Computed values

Ca2Mg3La (space group P4/mmm), (101) surface, 11.1 Å film by HSE => computed band gap 0.0 eV
magnesium hafnate (space group R-3), (10-11) surface plane, 4.4 Å film by HSE => computed band gap 5.3 eV
cesium iridium sulfide (CsIrS2) (space group P63/mmc), (11-20) surface plane, 3.8 Å film by r²SCAN => computed band gap 0.0 eV
cesium silver chloride (Cs2AgCl) (space group Cmcm), (0 0 1) surface plane, 14.6 Å film by HSE (remark: doubtful: the gap is so narrow that the bands may be crossed or inverted) => computed band gap 0.1 eV
Sr2MgPt2Sn3 intermetallic (space group Cm), (0 1 0) surface plane, 6.6 Å film by HSE => computed band gap 0.0 eV
titanium tungsten nitride (TiWN2) (space group P3m1), (11-20) surface plane, 6.1 Å film by r²SCAN => computed band gap 0.0 eV
EuZnAl3 intermetallic (space group F222) by HSE => computed band gap 0.0 eV
VCo2Si3 (space group R3m) by optB86b-vdW => computed band gap 0.0 eV
Mn2Co2Ni5 intermetallic (space group C2/m) by DFT-LDA => computed band gap 0.0 eV
RuNiCuAl2 intermetallic (space group I4mm), (1 0 0) surface plane, 5.9 Å film by HSE => computed band gap 0.0 eV
La2Cr4SiGe3C2 (space group I4mm) by GGA-PBEsol => computed band gap 0.0 eV
scandium hafnium germanide (ScHfGe4) (space group Amm2), (0 1 0) surface plane, 3.8 Å film by HSE => computed band gap 0.0 eV
Au2In intermetallic (space group I4/mcm), (1 0 1) surface plane, 6.8 Å film by HSE => computed band gap 0.0 eV
SbAsSe4 (space group Cm) by B1WC => computed band gap 1.2 eV
Sn2CdSeTe2 (space group C2) by optB86b-vdW => computed band gap 0.0 eV
Mn2Zr3S8 (space group C2/m) by HSE => computed band gap 1.3 eV
Sr4SnSiO8 (space group F222) by mBEEF => computed band gap 3.3 eV
ZrAuIn intermetallic (space group P63/mmc), (11-20) surface plane, 7.2 Å film by HSE => computed band gap 0.0 eV
magnesium beryllium nitride (MgBe2N2) (space group P-3m1), (10-11) surface plane, 11.4 Å film by HSE => computed band gap 3.7 eV
NaBTiO4 (space group I-4), (100) surface, 4.9 Å film by HISS => computed band gap 6.5 eV
VSn3S3Se5 (space group Pm) by r2SCAN+D3(BJ) => computed band gap 0.0 eV
CoAl3 intermetallic (space group P63/mmc) by HSE => computed band gap 0.0 eV
potassium cerium selenide (KCeSe4) (space group P4/nbm) by HSE (remark: doubtful) => computed band gap 1.5 eV [measured: band gap = 1.59 eV]
lanthanum aluminum silicide (LaAlSi2) (space group P-3m1), (11-20) surface plane, 10.4 Å film by HSE => computed band gap 0.0 eV
Ni3AgCu4 intermetallic (space group Pmm2) by HSE03 => computed band gap 0.0 eV
InGa4PSb4 (space group R3m), (11-20) surface plane, 4.3 Å film by r²SCAN => computed band gap 1.4 eV
Ba3Au intermetallic (space group R-3m), (11-20) surface plane, 6.9 Å film by GGA-PBEsol => computed band gap 0.0 eV
zirconium cobalt phosphide (ZrCo2P2) (space group P-3m1), (11-20) surface plane, 7.3 Å film by HSE => computed band gap 0.0 eV
TiVCrMn (space group P4mm), (110) surface, 8.2 Å film by HSE => computed band gap 0.0 eV
Hf2Nb2Zn intermetallic (space group I4/mmm) by GGA-PBEsol => computed band gap 0.0 eV
Ti5Ir6Zn intermetallic (space group Immm) by r2SCAN+D3(BJ)-ATM => computed band gap 0.0 eV
AgNCS (space group P21/m) by HSE06+D3 => computed band gap 3.2 eV [measured: AgNCS (C2/c): band gap = 3.4 eV (powder, nanostructure, diffuse reflectance)]